DFT results

Task: estimate the MACE-MPA-0 (machine-learned potential) result for ErGa3 (space group Pm-3m) (at 10 GPa).
Answer: mean atomic volume 17 Å^3/atom
As measured, ErGa3 (Pm-3m) at ambient pressure has a volume of 18.67 Å³/atom (diffraction).

Task: estimate the DFT-PBE result for Cs2LaYZn2Te6 (space group C2/m) (+1% uniaxial strain along [001]).
Answer: mean atomic volume 39 Å^3/atom

Task: estimate the DFT-r2SCAN result for rhombohedral In₂O₃.
Answer: mean atomic volume 13 Å^3/atom
Experimentally, it has a volume of 12.61 Å³/atom (diffraction).

Task: estimate the EAM (force field) result for Ag3Al5 (space group Amm2).
Answer: mean atomic volume 17 Å^3/atom

Task: estimate the DFT-PBE result for CaTi₂O₄ (calcium titanium oxide) (space group Cmcm, orthorhombic).
Answer: mean atomic volume 11 Å^3/atom
As measured, it has a volume of 10.87 Å³/atom (diffraction).

Q: What does GFN1-xTB (tight binding) give for ordered Si₀.₅Ge₀.₅ (space group Cm, monoclinic)?
A: The mean atomic volume is 23 Å^3/atom.

Q: What does MACE-MPA-0 (machine-learned potential) give for SnSi₅C₆ (space group P3m1, trigonal) (-2% axial strain in the [11̄00] direction)?
A: The mean atomic volume is 11 Å^3/atom.

Task: estimate the DFT-PBE result for Cd3Hg3P4 (space group P-42m).
Answer: mean atomic volume 25 Å^3/atom

Task: estimate the SCAN result for Ga₂AlP₂As (space group P3m1, trigonal).
Answer: mean atomic volume 21 Å^3/atom

Task: estimate the DFT-PBE result for PdAuAl4 (space group R-3m) (at 5 GPa).
Answer: mean atomic volume 17 Å^3/atom

Task: estimate the PET-MAD-S 1.6 (machine-learned potential) result for orthorhombic LaScO₃.
Answer: mean atomic volume 13 Å^3/atom
As measured, LaScO3 (Pnma) has a volume of 13.31 Å³/atom (diffraction).

Task: estimate the MACE-MPA-0 (machine-learned potential) result for ordered Al₀.₇₅Ga₀.₂₅Sb₀.₅As₀.₅ (space group Fmm2, orthorhombic) (+0.8% (001) biaxial strain).
Answer: mean atomic volume 27 Å^3/atom

Q: What does DFT-PBEsol give for Hf₃As₄ (hafnium arsenide) (space group I4̄3d, cubic)?
A: The mean atomic volume is 19 Å^3/atom.

Task: estimate the CHGNet 0.3.0 (machine-learned potential) result for La₂SO₆ (space group C2/c, monoclinic).
Answer: mean atomic volume 14 Å^3/atom

Q: What does DFT-r2SCAN give for Al₅BP₆ (space group P3m1, trigonal)?
A: The mean atomic volume is 19 Å^3/atom.

Task: estimate the DFT-PBEsol result for GeWO₅ (space group Pmc2₁, orthorhombic).
Answer: mean atomic volume 12 Å^3/atom

Q: What does PET-MAD-S 1.6 (machine-learned potential) give for xenotime-type ScPO₄ (+0.75% axial strain in the [110] direction)?
A: The mean atomic volume is 11 Å^3/atom.
As measured, unstrained ScPO4 (I41/amd) has a volume of 10.50 Å³/atom (diffraction).

Task: estimate the DFT-r2SCAN result for the Pd-Au-Hg compound Pd₂AuHg (space group Fm3̄m, cubic).
Answer: mean atomic volume 17 Å^3/atom

Task: estimate the PET-OMAD-S (machine-learned potential) result for PbSi₂N₄ (space group Cc, monoclinic).
Answer: mean atomic volume 12 Å^3/atom

Q: What does DFT-r2SCAN give for WC-type MoN (-2% axial strain in the [11̄00] direction)?
A: The mean atomic volume is 10 Å^3/atom.
Measurements on unstrained MoN (P63mc) find a volume of 10.01 Å³/atom (diffraction).

Q: What does PBEsol+U give for TeMoO₆ (space group P4/mmm, tetragonal)?
A: The mean atomic volume is 14 Å^3/atom.

Q: What does DFT-r2SCAN give for LaZn₃Si₂ (lanthanum zinc silicide) (space group P6/mmm, hexagonal) (initialized in the P6/mmm phase)?
A: The mean atomic volume is 18 Å^3/atom.

Task: estimate the DFT-PBE result for LaYGa₂O₆ (lanthanum yttrium gallium oxide) (space group P4/mmm, tetragonal) (under 6 GPa pressure).
Answer: mean atomic volume 11 Å^3/atom

Task: estimate the DFT-PBE result for Be₃TlPBi₂ (space group P6̄m2, hexagonal).
Answer: mean atomic volume 22 Å^3/atom